{"compound": "LaMnF₆", "space_group": "C2/c", "method": "r2SCAN+U", "volume per atom [Å³/atom]": 12.4}
{"compound": "GaHfSbO₆", "space_group": "P321", "method": "r2SCAN+rVV10", "volume per atom [Å³/atom]": 11.1}
{"compound": "Mg₂GeSiO₆", "space_group": "I2₁2₁2₁", "system": "spin-unpolarized", "method": "r2SCAN+U+rVV10", "volume per atom [Å³/atom]": 9.8}
{"compound": "Rb₂AuSn", "space_group": "I4̄c2", "method": "r2SCAN meta-GGA", "volume per atom [Å³/atom]": 38.4}
{"compound": "double perovskite CaMnTi₂O₆", "space_group": "P4₂mc", "method": "r2SCAN+U", "volume per atom [Å³/atom]": 10.8}
{"compound": "Fe6Ta4O19", "space_group": "P-31m", "method": "HSE06 hybrid DFT", "volume per atom [Å³/atom]": 14.8}
{"compound": "LaW₂N₃", "space_group": "C2/m", "method": "r2SCAN meta-GGA", "volume per atom [Å³/atom]": 12.5}
{"compound": "AIS", "space_group": "Pna2₁", "method": "HSE06 hybrid DFT", "volume per atom [Å³/atom]": 24.8, "experiment": "volume 24.22 Å³/atom (diffraction)"}
{"compound": "CoPb", "space_group": "P6/mmm", "method": "r2SCAN meta-GGA", "volume per atom [Å³/atom]": 19.3}
{"compound": "GeSiSe₄", "space_group": "Pc", "method": "r2SCAN+rVV10", "volume per atom [Å³/atom]": 26.0}
{"compound": "Cs₃Au₃Bi₂", "space_group": "R3̄m", "method": "HSEsol", "volume per atom [Å³/atom]": 37.0}
{"compound": "Ru2VO6", "space_group": "P42/mnm", "method": "r2SCAN+U", "volume per atom [Å³/atom]": 10.3}
{"compound": "SrTiO₂(TeO₃)", "space_group": "P2₁/c", "method": "r2SCAN meta-GGA", "volume per atom [Å³/atom]": 13.3}
{"compound": "ZnAl₂TaS₆", "space_group": "R3̄m", "method": "r2SCAN+rVV10", "volume per atom [Å³/atom]": 19.8}
{"compound": "Fe₃Al₂B₂", "space_group": "Cmmm", "method": "r2SCAN meta-GGA", "volume per atom [Å³/atom]": 10.0}
{"compound": "SnV₂O₅", "space_group": "Pmmn", "method": "r2SCAN+U+rVV10", "volume per atom [Å³/atom]": 12.4}
{"compound": "Th₃SeS₂", "space_group": "Immm", "method": "r2SCAN meta-GGA", "volume per atom [Å³/atom]": 24.4}
{"compound": "AlC3N5", "space_group": "Pmmn", "method": "r2SCAN+rVV10", "volume per atom [Å³/atom]": 9.9}
{"compound": "NbCrP₃", "space_group": "Cm", "method": "r2SCAN+rVV10", "volume per atom [Å³/atom]": 14.9}
{"compound": "BFO", "space_group": "Cc", "method": "r2SCAN meta-GGA", "volume per atom [Å³/atom]": 14.7, "experiment": "BiFeO3 (R3c): volume 12.46 Å³/atom (298 K, diffraction)"}
{"compound": "MnFeCo2Al4", "space_group": "Imm2", "method": "r2SCAN meta-GGA", "volume per atom [Å³/atom]": 12.3}
{"compound": "LaCuO₃", "space_group": "C2/m", "method": "r2SCAN+U", "volume per atom [Å³/atom]": 14.1, "experiment": "LaCuO3 (P4/mmm): volume 11.59 Å³/atom (diffraction)"}
{"compound": "HfZrSnO₆", "space_group": "P1̄", "method": "r2SCAN+rVV10", "volume per atom [Å³/atom]": 11.7}
{"compound": "BaGa₅Si₃", "space_group": "P1̄", "method": "r2SCAN meta-GGA", "volume per atom [Å³/atom]": 21.8}